Formula; Symmetry; System; observed; Functional; Remark; Result
F1 Nb1 O2; P4/mmm; -; -; DFT (PBE); -; volume 15.5 Å³ per atom
stannite Cu2MnSnS4; -; -; ordered moment = 4.28 μB (for Mn, at 2 K, by neutron diffraction, on a single crystal); rSCAN; -; "density of states within about 0.4 eV of the Fermi level 0.080 states/eV per atom; spin polarisation near the Fermi level 9.75 %; largest spin moment on one atom 4.291 μB"
ordered Cd0.25Mg0.25Zn0.5Se0.5S0.5; P-42m; 2 + 2 superlattice; -; DFT (PBE); -; hole mass (harmonic mean over directions) 0.374 m_e
Bi1 Lu1 P1 Sc1; P2/m; 1 + 1 superlattice; -; DFT (PBEsol); -; "density 8.310 g/cm³; mean distance to the nearest neighbour 2.767 Å; lattice constant a 6.783 Å; lattice constant b 3.918 Å; lattice constant c 7.277 Å; β of the conventional cell 108.1 °"
ordered ZnTe0.5S0.5; Cm; -; -; DFT (LDA); -; energy of formation -0.61 eV per atom
Cd1 O4 Se1; Cmcm; -; -; DFT (PBE); -; volume 15.3 Å³ per atom
ordered GaP0.25As0.5Sb0.25; Amm2; -; -; GFN1-xTB (tight binding); -; volume 24.8 Å³ per atom
PtAgCu2; P4/mmm; -; -; SevenNet-0 (machine-learned potential); doubtful: it relaxed to a cell whose proportions differ from the given one's by over 8%; "elastic constant C11 216.6 GPa; elastic constant C12 56.89 GPa; elastic constant C13 131.6 GPa; elastic constant C33 245.8 GPa; elastic constant C44 58.66 GPa"
ordered Al0.5In0.5GaNAs; Pmm2; 1 + 1 superlattice; -; SCAN; doubtful: it includes the strain energy of another functional's geometry; energy of formation -0.24 eV per atom
ordered Al0.5Ga0.5P0.75As0.25; Pm; 2 + 2 superlattice; -; mBJ; -; hole mass (harmonic mean over directions) 0.311 m_e
Mo1 S1 Se1; -; two-dimensional crystal, two layers, parallel, Se over a hollow; -; DFT (PBEsol); doubtful; ionization potential 5.86 eV
C2 N1 P1 Ta2 Zr2; P4/mmm; 2 + 2 superlattice; -; LAK; doubtful: it includes the strain energy of another functional's geometry; energy of formation -0.74 eV per atom